Simulation summary

compound & symmetry & theory & remark & result & measured \\
\hline
Pb2HfTiO6 & P4mm & PBEsol & - & mean atomic volume 13.3 Å^3/atom & - \\
orthorhombic NbLaPb$_2$O$_6$ & Pmm2 & PBE & - & calculated band gap 2.00 eV & - \\
orthorhombic Bi$_3$K$_4$ & Cmcm & PET-OMat-S (machine-learned potential) & - & formation energy per atom -0.34 eV atom⁻¹ & - \\
CuAu-ordered InGaP2 & P-4m2 & MACE-MPA-0 (machine-learned potential) & without LO-TO splitting & top zone-centre optical mode 326 cm-1 & InGaP2 (alloy, F-43m): highest zone-centre phonon 372 cm⁻¹ (infrared transmission) \\